- LaFClI (R3m), (0001) biaxial strain, ε = +1.5%: PET-MAD-S 1.6+D3(BJ) (machine-learned potential) V/N 27.2 A^3/atom
- Cd5SSe4 (I-4m2): SOGGA hole eff. mass (directional harmonic avg.) 0.163 m_e
- Ba2BiTaO6 (R-3): r²SCAN ε_∞ (isotropic average) 5.135, mean long-wavelength refractive index 2.266, refractive index difference n_e − n_o -0.022
- Ca2Zn4Si3Ge (Amm2): r²SCAN V/N 18.2 A^3/atom
- KBaSF (P4/nmm): r2SCAN+D4 hole eff. mass (directional harmonic avg.) 1.733 m_e
- carborundum (SiC) (P3m1), ε_[11-20] = +1.5%, uniaxial: r²SCAN (remark: without LO-TO splitting) highest optical phonon frequency at Γ 938 cm⁻¹ [expt.: unstrained SiC (3-layer polytype, F-43m): highest zone-centre phonon = 795 cm⁻¹ (Raman)]
- CaF2 (Fm-3m), -0.75% uniaxial strain along [110]: PET-OMat-S (machine-learned potential) V/N 14.0 A^3/atom [expt.: unstrained CaF2 (Fm-3m): volume = 13.50 Å³/atom (100 K, diffraction)]
- Ag2ZnVTe4 (I-4): PET-OMat-S (machine-learned potential) bulk modulus B_0 42 GPa
- Mo3C (Immm): LDA theoretical band gap 0.00 eV
- Rh3Zn2Sb (P-3m1): GGA-PBEsol density of states within about 0.2 eV of the Fermi energy 0.561 states/eV per atom
- H2InI5 (P1): LDA effective mass of electrons 1.03 m_e
- CaMgHf2O6 (Imm2): r²SCAN (remark: without LO-TO splitting) highest optical phonon frequency at Γ 808 cm⁻¹
- double perovskite Ba2ScTaO6 (Fm-3m): GGA-PBEsol lowest optical phonon frequency at Γ (imaginary shown as negative) 84.72 cm⁻¹, ε_∞ (isotropic average) 5.010, mean long-wavelength refractive index 2.238, refractive index difference n_e − n_o 0.000
- SnSi4Ge2C (Pm): LDA (remark: doubtful: it includes the strain energy of another functional's geometry) excess enthalpy over a mechanical mixture of Pm SnSi6C and Pm SnGe6C -1.083 meV/atom
- CsBeAs (P-6m2): r²SCAN lowest optical phonon frequency at Γ (imaginary shown as negative) 69.89 cm⁻¹, ε_∞ (isotropic average) 6.593, mean long-wavelength refractive index 2.568
- LiBiF6 (P312): r²SCAN bulk modulus B_0 29 GPa